crystal & space group & case & functional & remark & result & lab value \\
\hline
W2As3 & C2/m & - & r2SCAN & - & theoretical band-gap energy 0.00 eV & band gap = 0 eV (metallic, no gap) \\
BiCrO3 & Pnma & (100) surface, ending in 2 O over Bi & r²SCAN+U & - & outward shift δz of outer O atoms with respect to mid-slab -0.20 Å & - \\
LaAs2 & P21/c & (10-2) surface, ending in As over LaAs, from the bulk band edges & HSE06 & - & valence band maximum below the vacuum level 4.49 eV & - \\
AgScP2S6 & P-31c & neutral P vacancy, P-rich & r²SCAN+rVV10 & - & formation enthalpy 3.20 eV & - \\
CaFe3O(PO4)3 & P21/m & (001) surface, ending in O over O and P, from the bulk band edges & r²SCAN+U & - & electron affinity (EA) 6.03 eV & - \\
Ca₃AlN₃ & P2₁/c, #14 & substitutional Li on the Ca site, site 4e at 0.35 0.72 0.8 & HSE06 & further charges may be stable & transition level ε(1+/0) measured from the VBM 0.07 eV; transition level ε(1+/0) measured down from the CBM 3.57 eV; transition level ε(0/1-) measured from the VBM 0.51 eV; transition level ε(0/1-) measured down from the CBM 3.13 eV & - \\
Hg2CdZnS4 & I-42m & (110) surface, ending in CdZnS2 over S, from the bulk band edges & HSE06 & - & electron affinity (EA) 4.90 eV & - \\
BaZn₃Sn₄O₁₂ & Im3̄, #204 & missing O atom, in the growth that favours it most & r²SCAN with HSE06 band edges & further charges may be stable & defect formation energy at mid-gap -0.73 eV & - \\
(001)-oriented ordered GeSe₀.₇₅S₀.₂₅ surface & P1̄, #2 & outermost layer Ge, subsurface Ge and 2 Se, from the bulk band edges & r²SCAN+rVV10 & - & electron affinity (EA) 3.78 eV & - \\
D019 Co₃Pt & P6₃/mmc, #194 & single silicon impurity atom & r2SCAN & it replaces Co & solution enthalpy at the solid solubility limit 0.74 eV; solute-induced volume change 1.0 Å³ per solute atom & - \\
(001)-oriented BiGaAl₂O₆ surface & C2/c, #15 & outermost layer O, subsurface O and Al & r2SCAN & - & isotropic surface stress f (tensile positive) 1.3 N/m & - \\
SrS3 & Aea2 & Sr vacancy, in the growth that favours it most & r²SCAN+rVV10 with HSE06 band edges & further charges may be stable & defect formation energy at mid-gap 0.25 eV & - \\